Computed values

crystal	symmetry	system	theory	result	lab value
CdMgSSe	R3m	(0001) plane strained biaxially by +1.5%	r2SCAN meta-GGA	unit-cell edge length a 4.238 angstrom; c-axis lattice parameter 40.39 angstrom; D_calc 3.929 g/cm3; mean distance to the closest neighbouring atom 2.526 angstrom; minimum distance from Cd to its nearest neighbors 2.572 angstrom; maximum first-shell Cd–neighbour separation r_max 2.655 angstrom	-
VInSbF6	P3	-	r2SCAN meta-GGA	unit-cell edge length a 5.820 angstrom; D_calc 4.070 g/cm3; mean distance to the closest neighbouring atom 2.071 angstrom	-
InGa3P4	Pm	-	HSE06 hybrid DFT	unit-cell edge length a 6.472 angstrom; lattice parameter b 3.925 angstrom; c-axis lattice parameter 6.821 angstrom; D_calc 4.292 g/cm3; mean distance to the closest neighbouring atom 2.384 angstrom; conventional unit cell angle β 90.01 degrees	-
ScAgCr2O8	I-4m2	pressurized to 7.5 GPa	HSE06 hybrid DFT	unit-cell edge length a 6.859 angstrom; c-axis lattice parameter 5.980 angstrom; D_calc 4.542 g/cm3; mean distance to the closest neighbouring atom 1.719 angstrom; minimum distance from Ag to its nearest neighbors 2.241 angstrom; maximum first-shell Ag–neighbour separation r_max 2.498 angstrom	-
AlVO4	F-43m	pressurized to 6 GPa	HSE06 hybrid DFT	unit-cell edge length a 7.798 angstrom; D_calc 1.988 g/cm3; mean distance to the closest neighbouring atom 1.675 angstrom; minimum distance from O to its nearest neighbors 1.668 angstrom; maximum first-shell O–neighbour separation r_max 1.709 angstrom; volume change -4.895 %	-
RbKGaF5	Pmmm	-	r2SCAN meta-GGA	unit-cell edge length a 3.880 angstrom; lattice parameter b 5.894 angstrom; c-axis lattice parameter 6.211 angstrom; D_calc 3.381 g/cm3; mean distance to the closest neighbouring atom 2.135 angstrom	-
Be2PN3	Cmc21	+0.75% [001] uniaxial strain	r2SCAN meta-GGA	unit-cell edge length a 8.421 angstrom; lattice parameter b 4.869 angstrom; c-axis lattice parameter 4.598 angstrom; D_calc 3.207 g/cm3; mean distance to the closest neighbouring atom 1.661 angstrom; minimum distance from N to its nearest neighbors 1.608 angstrom	Be2PN3 (Cmc21): a = 8.461, b = 4.878, c = 4.569 Å (powder X-ray diffraction, on the paper's own axes)
In5P3As2	Cm	pressurized to 2 GPa	GGA-PBEsol	unit-cell edge length a 13.84 angstrom; lattice parameter b 4.173 angstrom; c-axis lattice parameter 10.22 angstrom; D_calc 5.282 g/cm3; mean distance to the closest neighbouring atom 2.538 angstrom; ⟨d⟩ from the In site to its 4 NNs 2.556 angstrom	-
Ga2B4As3Sb3	P3m1	(0001) plane strained biaxially by +1%	r2SCAN meta-GGA	unit-cell edge length a 3.791 angstrom; c-axis lattice parameter 18.50 angstrom; D_calc 5.572 g/cm3; mean distance to the closest neighbouring atom 2.236 angstrom; minimum distance from B to its nearest neighbors 2.069 angstrom; maximum first-shell B–neighbour separation r_max 2.313 angstrom	-
In5P4As	I-4m2	-	r2SCAN meta-GGA	unit-cell edge length a 4.207 angstrom; c-axis lattice parameter 29.70 angstrom; D_calc 4.883 g/cm3; mean distance to the closest neighbouring atom 2.569 angstrom	-
MgO	-	+0.5% [111] uniaxial strain	r2SCAN meta-GGA	unit-cell edge length a 4.200 angstrom; D_calc 3.614 g/cm3; mean distance to the closest neighbouring atom 2.100 angstrom; minimum distance from Mg to its nearest neighbors 2.100 angstrom; maximum first-shell Mg–neighbour separation r_max 2.100 angstrom; average Poisson strain -0.071 %	unstrained MgO (periclase, cubic, Fm-3m): density 3.6 g/cm³; unstrained MgO (rocksalt, Fm-3m): a = 4.216 Å (bulk crystal)
PtS	P42/m	-	r2SCAN meta-GGA	unit-cell edge length a 6.450 angstrom; c-axis lattice parameter 6.616 angstrom; D_calc 10.96 g/cm3; mean distance to the closest neighbouring atom 2.325 angstrom; minimum distance from S to its nearest neighbors 2.315 angstrom; maximum first-shell S–neighbour separation r_max 2.359 angstrom	PtS (tetragonal, P42/mmc): density 10.25 g/cm³ (298 K)
Ni3Sb	I4/mmm	-	r2SCAN meta-GGA	unit-cell edge length a 3.732 angstrom; c-axis lattice parameter 7.215 angstrom; D_calc 9.845 g/cm3; mean distance to the closest neighbouring atom 2.595 angstrom	-
Cu2ZrS3	C2/m	-	HSE06 hybrid DFT	unit-cell edge length a 18.43 angstrom; lattice parameter b 3.765 angstrom; c-axis lattice parameter 6.678 angstrom; D_calc 4.529 g/cm3; mean distance to the closest neighbouring atom 2.303 angstrom; conventional unit cell angle β 95.47 degrees	-
BaPdH2	R-3m	-	r2SCAN meta-GGA	unit-cell edge length a 4.631 angstrom; c-axis lattice parameter 12.92 angstrom; D_calc 5.104 g/cm3; mean distance to the closest neighbouring atom 1.921 angstrom	-
NbCr2C2	R-3m	-	r2SCAN meta-GGA	unit-cell edge length a 2.971 angstrom; c-axis lattice parameter 20.59 angstrom; D_calc 6.992 g/cm3; mean distance to the closest neighbouring atom 2.008 angstrom; minimum distance from Cr to its nearest neighbors 1.952 angstrom; maximum first-shell Cr–neighbour separation r_max 1.952 angstrom	-
hexagonal Li3P	P63/mmc	-	GGA-PBEsol	unit-cell edge length a 4.201 angstrom; D_calc 1.500 g/cm3	a = 4.272, c = 7.594 Å, density 1.43 g/cm³ (Na3As type, 298 K)
CsYIn2I4Br2	P1	-1% [001] uniaxial strain	GGA-PBEsol	unit-cell edge length a 8.216 angstrom; lattice parameter b 8.283 angstrom; c-axis lattice parameter 8.567 angstrom; D_calc 4.207 g/cm3; mean distance to the closest neighbouring atom 3.034 angstrom; minimum distance from In to its nearest neighbors 3.215 angstrom	-
Y2TeSeF2	C2/m	(010) plane strained biaxially by -0.5%	r2SCAN meta-GGA	unit-cell edge length a 18.86 angstrom; lattice parameter b 4.115 angstrom; c-axis lattice parameter 7.071 angstrom; D_calc 5.159 g/cm3; mean distance to the closest neighbouring atom 2.630 angstrom; minimum distance from Y to its nearest neighbors 2.361 angstrom	-
VRuIrGa	F-43m	-	r2SCAN meta-GGA	unit-cell edge length a 6.013 angstrom; D_calc 12.64 g/cm3; mean distance to the closest neighbouring atom 2.604 angstrom; minimum distance from V to its nearest neighbors 2.604 angstrom; maximum first-shell V–neighbour separation r_max 2.604 angstrom	-
Na2Ga2O2SSe	Pm	(001) plane strained biaxially by -2%	r2SCAN meta-GGA	unit-cell edge length a 5.534 angstrom; lattice parameter b 3.660 angstrom; c-axis lattice parameter 7.382 angstrom; D_calc 3.648 g/cm3; mean distance to the closest neighbouring atom 2.087 angstrom; minimum distance from Na to its nearest neighbors 2.331 angstrom	-
Mg2NF	I41/amd	pressurized to 5 GPa	r2SCAN meta-GGA	unit-cell edge length a 4.127 angstrom; c-axis lattice parameter 9.782 angstrom; D_calc 3.255 g/cm3; mean distance to the closest neighbouring atom 2.092 angstrom; minimum distance from N to its nearest neighbors 2.092 angstrom; maximum first-shell N–neighbour separation r_max 2.100 angstrom	Mg2NF (tetragonal, I41/amd) at ambient pressure: a = 4.186, c = 10.042 Å (powder X-ray diffraction), density 3.07 g/cm³ (X-ray density, powder X-ray diffraction)
PbSn4SeTe4	I4mm	-	r2SCAN meta-GGA	unit-cell edge length a 4.493 angstrom; c-axis lattice parameter 32.05 angstrom; D_calc 6.527 g/cm3; mean distance to the closest neighbouring atom 2.984 angstrom	-
In2Al5As4Bi3	R3m	-	r2SCAN meta-GGA	unit-cell edge length a 4.297 angstrom; c-axis lattice parameter 74.18 angstrom; D_calc 5.422 g/cm3; mean distance to the closest neighbouring atom 2.566 angstrom; minimum distance from Al to its nearest neighbors 2.462 angstrom; maximum first-shell Al–neighbour separation r_max 2.731 angstrom	-
Pt2PdAl	Fmmm	-	r2SCAN meta-GGA	unit-cell edge length a 7.652 angstrom; lattice parameter b 7.703 angstrom; c-axis lattice parameter 7.960 angstrom; D_calc 14.82 g/cm3; mean distance to the closest neighbouring atom 2.574 angstrom	-
NaCaTeI	R3m	-	r2SCAN meta-GGA	unit-cell edge length a 4.580 angstrom; c-axis lattice parameter 22.49 angstrom; D_calc 3.872 g/cm3; mean distance to the closest neighbouring atom 3.161 angstrom	-
InTaSe4	P2/c	-	r2SCAN meta-GGA	unit-cell edge length a 5.970 angstrom; lattice parameter b 7.684 angstrom; c-axis lattice parameter 6.538 angstrom; D_calc 6.782 g/cm3; mean distance to the closest neighbouring atom 2.559 angstrom; conventional unit cell angle β 92.97 degrees	-
α-NbPd3	-	-	r2SCAN meta-GGA	unit-cell edge length a 3.901 angstrom; c-axis lattice parameter 8.025 angstrom; D_calc 11.21 g/cm3; mean distance to the closest neighbouring atom 2.759 angstrom	a = 3.87, c = 7.96 Å (diffraction)
RhNi2Sn	P4/mmm	-	r2SCAN meta-GGA	unit-cell edge length a 3.765 angstrom; c-axis lattice parameter 3.832 angstrom; D_calc 10.37 g/cm3; mean distance to the closest neighbouring atom 2.662 angstrom	-
HfTiIr2Cu2Ga2	P-4m2	-	r2SCAN meta-GGA	unit-cell edge length a 4.307 angstrom; c-axis lattice parameter 6.306 angstrom; D_calc 12.45 g/cm3; mean distance to the closest neighbouring atom 2.634 angstrom	-
InGaZnO4	R3m	-	r2SCAN meta-GGA	unit-cell edge length a 3.319 angstrom; c-axis lattice parameter 25.81 angstrom; D_calc 6.351 g/cm3; mean distance to the closest neighbouring atom 1.986 angstrom; minimum distance from O to its nearest neighbors 1.916 angstrom; maximum first-shell O–neighbour separation r_max 2.197 angstrom	InGaZnO4 (amorphous): density 5.9 g/cm³ (film, X-ray reflectivity)
ZnPt2In	Pmm2	-	GGA-PBEsol	unit-cell edge length a 2.882 angstrom; lattice parameter b 4.603 angstrom; c-axis lattice parameter 4.761 angstrom; D_calc 14.99 g/cm3; mean distance to the closest neighbouring atom 2.726 angstrom	-